Calculated properties

[BLYP] cubic Lu2O3 (Ia-3, no. 206): bulk modulus = 142 GPa [observed: bulk modulus 139.74 GPa (Mn2O3 type, polycrystal, 293 K, adiabatic, 96% dense, resonance)]
[revPBE, Reuss's bound, as under hydrostatic pressure] layered LiCoO2 (R-3m, no. 166): bulk modulus = 134 GPa [observed: bulk modulus 149 GPa (powder, high-pressure X-ray diffraction)]
[SCAN] cubic Be2C (Fm-3m, no. 225): bulk modulus = 211 GPa
[RPBE] α-SnSe (Pnma, no. 62): bulk modulus = 9 GPa [observed: bulk modulus 39.8 GPa (GeS-type orthorhombic (Phase I), powder, 300 K, EOS fit to synchrotron XRD P-V data)]
[GGA-PBEsol] A15 Mo3Si: bulk modulus = 269 GPa
[PET-MAD, Reuss's bound at 300 K, on a structure that the potential relaxed and DFT didn't] eitelite Na2Mg(CO3)2: bulk modulus = 61 GPa [observed: bulk modulus 68.6 GPa (single crystal, synchrotron single-crystal XRD in a diamond-anvil cell)]
[optB86b-vdW] rutile ZnF2 (P42/mnm): bulk modulus = 107 GPa [observed: bulk modulus 109.57 GPa (rutile, 298 K, isothermal, Hill average of single-crystal constants, ultrasonic pulse)]
[r2SCAN+D4, Reuss's bound, as under hydrostatic pressure] rhombohedral Bi (R-3m): bulk modulus = 29 GPa [observed: bulk modulus 33 GPa (298 K)]
[r2SCAN, Reuss's bound at 300 K] Th3P4-type Hf3N4: bulk modulus = 196 GPa [observed: bulk modulus 227 GPa (cubic (c-Hf3N4))]
[rVV10] orthorhombic Cr3C2: bulk modulus = 309 GPa [observed: bulk modulus 319 GPa (polycrystal, ultrasonic interferometry)]
[RPBE] orthorhombic FeSe2: bulk modulus = 109 GPa [observed: bulk modulus 121.6 GPa (marcasite-type orthorhombic, single crystal, 300 K, single-crystal X-ray microdiffraction in diamond anvil cell)]
[RPBE, Reuss's bound, as under hydrostatic pressure] hexagonal CsMnBr3 (P6_3/mmc, no. 194): bulk modulus = 8 GPa
[r2SCAN+rVV10, Reuss's bound at 300 K] rock-salt PbSe: bulk modulus = 51 GPa [observed: bulk modulus 48.5 GPa]
[optB86b-vdW] orthorhombic InVO4 (Cmcm, no. 63): bulk modulus = 80 GPa [observed: bulk modulus 69 GPa (powder, synchrotron X-ray diffraction in a diamond-anvil cell)]
[r²SCAN] filled skutterudite LaRu4Sb12: bulk modulus = 104 GPa [observed: bulk modulus 98 GPa (filled skutterudite)]
[BLYP] ZnTe (F-43m): bulk modulus = 36 GPa [observed: bulk modulus 51 GPa (zincblende)]